Simulation summary

At the r²SCAN level, Ni4Si3Ge (Pm) (-3.6% biaxial strain in the (010) plane) shows an average volume per atom of 12.0 Å³/atom. According to LDA, trigonal Pb₃C₂Ge (P3m1) (pressure: 1 GPa) has a lattice parameter along the a axis of 3.647 Å, a c of 22.01 Å, a density of 9.406 g cm⁻³, an avg. NN distance r_NN of 2.395 Å, a smallest first-neighbour distance of germanium of 2.745 Å and a maximum first-shell bond length around germanium of 3.169 Å. According to rVV10, MgI2 (P42/nmc) has a Voigt–Reuss–Hill shear modulus of 6.32 GPa, a Young's modulus (Voigt–Reuss–Hill average) of 16.67 GPa, a c11 of 33.31 GPa, a c12 of 4.59 GPa and a c13 of 11.55 GPa. According to PET-MAD-S 1.6+D3(BJ) (machine-learned potential), In4AlP5 (R3m) has a formation energy from the elements of -0.41 eV per atom. At the GGA-PBE level, orthorhombic Sc₃V₃Bi₂ (Amm2) (pressure: 2 GPa) (remark: doubtful) shows a density of electronic states g(E) within roughly 0.2 eV on either side of the Fermi level of 1.155 states/eV per atom. At the r²SCAN level, orthorhombic ZrTi₃N₄ (Cmmm) ([100] axis strained by +3%, remaining dimensions unchanged) shows a density of electronic states g(E) within roughly 0.4 eV on either side of the Fermi level of 0.407 states/eV per atom, an E_strain of 13.17 meV/atom and a uniaxial tensile stress (negative in compression) of 13.68 GPa. At the WC level, hexagonal NaAuAs (P6₃/mmc) (remark: without LO-TO splitting) shows a top zone-centre optical mode of 204 cm-1. Experimentally, AgGaSSe (alloy, I-42d) has a band gap of 2.33 eV (nanostructure, UV-vis absorption edge extrapolation). According to GGA-PBEsol, orthorhombic AgGaSSe (I2₁2₁2₁) has a computed lowest direct band-gap energy E_dir of 0.553 eV. According to GGA-PBEsol, orthorhombic BaGe (barium monogermanide) (Cmcm) (+1% [001] uniaxial strain) has a Fermi-level density of states of 0.345 states/eV per atom, an E_strain of 0.373 meV/atom and a uniaxial tensile stress (negative in compression) of 0.538 GPa. According to GGA-PBEsol, cubic PbSrHfNbO₆ (F-43m) has a formation energy from the elements of -2.70 eV per atom. According to HSE06@PBE, tetragonal PbMgO₂ (P4mm) has a computed lowest direct band-gap energy E_dir of 3.298 eV. At the GGA-PBEsol level, monoclinic Pb₃Sn₃S₅Se (Cm) (-4.5% (001) biaxial strain, out-of-plane dimension fixed) (remark: doubtful: the cells may differ in a second way, such as a distortion that only some of them made, so their differences needn't come from the stated change) shows an avg. NN distance r_NN of 2.775 Å, a smallest first-neighbour distance of tin of 2.732 Å and a maximum first-shell bond length around tin of 3.130 Å.